First-principles data

With PBE, we obtain for Al<sub>5</sub>PAs<sub>2</sub>Sb<sub>2</sub> (Imm2) an atomic volume of 25.4 Å³ per atom.
With rev-vdW-DF2, we obtain for MnNiP<sub>2</sub>S<sub>6</sub> (C2) an atomic volume of 19.0 Å³ per atom.
Calculations on cubic SrZrO3 (Pm-3m) with PBEsol yield an atomic volume of 14.0 Å³ per atom. Experiment gives SrZrO3 (Pnma) a volume of 13.79 Å³/atom (diffraction).
Calculations on ordered MgSe<sub>0.4</sub>Te<sub>0.6</sub> (R-3m) with LDA yield an atomic volume of 22.9 Å³ per atom.
Calculations on B1 InN with GFN1-xTB (tight binding) yield an atomic volume of 14.3 Å³ per atom. Measurements on InN (P63mc) find a volume of 15.39 Å³/atom (diffraction).
With PBEsol, we obtain for ordered Zr<sub>0.5</sub>Hf<sub>0.5</sub>Si (Pmmn) an atomic volume of 17.4 Å³ per atom.
Calculations on Ag (Fm-3m) with PBE yield an atomic volume of 17.8 Å³ per atom. In experiments on it, the volume is 17.05 Å³/atom (293 K, diffraction).
Calculations on rock-salt ZrN (Fm-3m) (+0.8% biaxial strain in the (001) plane) with WC yield an atomic volume of 12.1 Å³ per atom. As measured, unstrained ZrN (Fm-3m) has a volume of 11.99 Å³/atom (diffraction).